Simulation summary

crystal & symmetry & expt. & method & V/N [Å^3/atom] \\
\hline
K$_2$O$_5$SiZr & P6$_3$/mmc, hexagonal & - & r2SCAN & 15 \\
As$_2$Li$_4$Sr & R-3m, rhombohedral & - & r2SCAN & 19 \\
CdO$_3$Te & R-3, rhombohedral & CdO3Te (Pnma): volume 14.95 Å³/atom (293 K, diffraction) & r2SCAN+rVV10 & 16 \\
BIr$_3$Lu & P-6m2, hexagonal & - & r2SCAN & 15 \\